First-principles data

According to DFT (LDA), cubic Ti3Sn (Pm-3m, cubic) (remark: doubtful: it includes the strain energy of another functional's geometry) has a formation energy of -0.29 eV per atom. According to hybrid DFT (HSE06), rhombohedral NbWB4 (R3m, rhombohedral) (1/1 SL) (remark: doubtful: it includes the strain energy of another functional's geometry) has a formation energy of -0.55 eV per atom. According to rev-vdW-DF2, tetragonal NiPdB (P4/mbm, tetragonal) (1/1 SL) (remark: doubtful: it includes the strain energy of another functional's geometry) has a formation energy of -0.14 eV per atom. According to DFT (PBEsol), tetragonal Ca2MoSeO8 (I-4, tetragonal) (1/1 SL) has a formation energy of -2.19 eV per atom. At the RPA@r²SCAN level, cubic Pt3Al (Pm-3m, cubic) shows a formation energy of -0.71 eV per atom. In experiments on Pt3Al (P4/mbm), the formation enthalpy is -280 kJ/mol, or -0.7255 eV/atom (quoted from the de Boer 1988 and Pretorius 1991 compilations). According to hybrid DFT (HSE06), tetragonal Pd2AlCu (P4/mmm, tetragonal) (1/1 SL) has a formation energy of -0.76 eV per atom. At the DFT (r2SCAN) level, LaYIr2Zn (Pmmm) (1 + 1 superlattice) shows a formation energy of -0.79 eV per atom. According to PET-OMat-S (machine-learned potential), tetragonal CaMgCu2 (P4/mmm, tetragonal) has a formation energy of -0.07 eV per atom. According to DFT (r2SCAN), trigonal Sr2AgHgBi2 (P3m1, trigonal) (2/2 SL) has a formation energy of -0.67 eV per atom. According to DFT (PBEsol), MnMoCo2Ni4 (P4/mmm) (2 + 2 superlattice) has a formation energy of -0.03 eV per atom. According to DFT (PBEsol), monoclinic BaSrCaIn2Sb4 (P21/m, monoclinic) (2/2 SL) has a formation energy of -0.70 eV per atom. At the SevenNet-l3i5 (machine-learned potential) level, HfZrGe2 (Pmc21) (2 + 2 superlattice) shows a formation energy of -0.73 eV per atom. According to hybrid DFT (HSE06), rhombohedral ScSbIn2O6 (R3, rhombohedral) (2/2 SL) has a formation energy of -1.97 eV per atom. According to RPA@r²SCAN, cubic LiRuNiGa (F-43m, cubic) has a formation energy of -0.16 eV per atom. At the RPA@PBEsol level, C15 ZrMn2 (Fd-3m, cubic) (remark: doubtful: it includes the strain energy of another functional's geometry) shows a formation energy of -0.23 eV per atom. In the lab, ZrMn2 (P63/mmc) shows a formation enthalpy of -66.6 kJ/mol (high-temperature drop calorimetry). At the DFT (r2SCAN) level, InS (Fm-3m) shows a formation energy of -0.56 eV per atom. When InS (Pnnm) is measured, the formation enthalpy is -33 kcal/mol (298 K). According to DFT (PBEsol), CsNaZn2AsP (Pm) (2 + 2 superlattice) has a formation energy of -0.38 eV per atom. According to r²SCAN+D3(BJ), monoclinic ordered HfSnS3.5Te0.5 (Cm, monoclinic) has a formation energy of -1.08 eV per atom. According to MACE-MPA-0 (machine-learned potential), Ni3Pt (I4/mmm) has a formation energy of -0.07 eV per atom. According to MS-PBEl, B2 HfRu (remark: doubtful: it includes the strain energy of another functional's geometry) has a formation energy of -0.85 eV per atom. In the lab, HfRu (Pm-3m) shows a formation enthalpy of -183.6 kJ/mol, or -0.9514 eV/atom (calorimetry). At the DFT (PBEsol) level, cubic V6GaIr (Pm-3, cubic) (1/1 SL) shows a formation energy of -0.37 eV per atom. At the rev-vdW-DF2 level, LiTlBr2Cl2 (P21/m) (2 + 2 superlattice) shows a formation energy of -1.14 eV per atom. According to DFT (LDA), tetragonal NiPtCu6 (I4mm, tetragonal) (1/1 SL) (remark: doubtful: it includes the strain energy of another functional's geometry) has a formation energy of -0.04 eV per atom. According to optB86b-vdW, tetragonal Os4Al (I4/m, tetragonal) (remark: doubtful: it includes the strain energy of another functional's geometry) has a formation energy of 0.07 eV per atom. At the DFT (r2SCAN) level, NiPtZn6 (P4/mmm) (1 + 1 superlattice) shows a formation energy of -0.30 eV per atom. At the OFR2 level, tetragonal ScRh2NiB (P4/mmm, tetragonal) (remark: doubtful: it includes the strain energy of another functional's geometry) shows a formation energy of -0.71 eV per atom. According to DFT (LDA), tetragonal MgPt2In (P4/mmm, tetragonal) (remark: doubtful: it includes the strain energy of another functional's geometry) has a formation energy of -0.68 eV per atom. At the DFT (r2SCAN) level, trigonal Nb2C (P-3m1, trigonal) shows a formation energy of -0.63 eV per atom. In the lab, Nb2C (β) shows a formation enthalpy of -0.67359 eV/atom (298.15 K). At the DFT (r2SCAN) level, A15 Ta3Ge (Pm-3n) shows a formation energy of -0.19 eV per atom. At the MACE-MPA-0 (machine-learned potential) level, orthorhombic VWNi8 (Pmmm, orthorhombic) (1/1 SL) shows a formation energy of -0.06 eV per atom. At the DFT (LDA) level, B2 VFe (remark: doubtful: it includes the strain energy of another functional's geometry) shows a formation energy of -0.20 eV per atom. At the DFT (PBEsol) level, tetragonal Pt3Rh3Mg4In2 (P4/mmm, tetragonal) (1/1 SL) shows a formation energy of -0.59 eV per atom.